DFT results

[r2SCAN+rVV10] Rb2AgAs (Cmcm): computed least direct gap = 1.44 eV
[HSE] Na2Bi2Al3F17 (C2/m): computed least direct gap = 6.02 eV
[HSE] As2PtRb2 (Pnma, no. 62): computed least direct gap = 1.95 eV
[r2SCANh] CaN2Si (I-42d, no. 122): computed least direct gap = 5.48 eV, density = 3.35 g/cm³, energy above competing phases = -51 meV/atom [observed: CaN2Si (Pbca): optical gap = 4.5 eV (at an unstated temperature, by diffuse reflectance)]
[HSE] Ag2HgSe4Sn (Pc, no. 7): computed least direct gap = 0.64 eV
[r²SCAN] TlCrMo2O8 (P-3): computed least direct gap = 2.56 eV
[HSE] CsCd2PBr2 (P-4m2): computed least direct gap = 2.53 eV
[r2SCAN+U] TlCoF6 (I4/m): computed least direct gap = 2.32 eV
[HSE] F6K3Y (Fm-3m, no. 225): computed least direct gap = 8.04 eV
[HSE] AlLiP2S6 (C2/c, no. 15): computed least direct gap = 3.84 eV
[r2SCAN+rVV10] GaRbTe2 (C2/c, no. 15): computed least direct gap = 1.91 eV
[r²SCAN] As2Li2Si (Cc, no. 9): computed least direct gap = 1.90 eV
[HSE06+D3] F3K4NbS2 (R3m, no. 160): computed least direct gap = 1.47 eV, density = 3.41 g/cm³, energy above competing phases = 27 meV/atom
[r2SCAN+rVV10] chalcopyrite CuGaTe2: computed least direct gap = 0.78 eV [observed: band gap = 1.24 eV (chalcopyrite, direct)]
[GGA-PBE] Na2LaIO6 (P21): computed least direct gap = 2.57 eV
[HSE] I3Lu (R-3, no. 148): computed least direct gap = 4.22 eV [observed: band gap = 4.2 eV]
[r2SCAN+rVV10] CuFeO5P (C2/c, no. 15): computed least direct gap = 1.30 eV
[HSE] Zr2I3Cl (P21/m): computed least direct gap = 0.58 eV
[HSE] Tl2S (P31m): computed least direct gap = 1.60 eV [observed: Tl2S (R-3): band gap = 1.2 eV]
[r²SCAN] As2Mg2Sr (P-3m1, no. 164), NSP calculation: computed least direct gap = 2.23 eV
[r²SCAN] O6RaSr2Te (R3, no. 146): computed least direct gap = 4.15 eV
[HSE] CaS4SnSr2 (P2/m, no. 10): computed least direct gap = 2.67 eV
[HSE] Ba4BrISb2 (R-3m, no. 166): computed least direct gap = 1.59 eV
[HSE] Cs2LaLuO4 (P-3m1, no. 164): computed least direct gap = 4.27 eV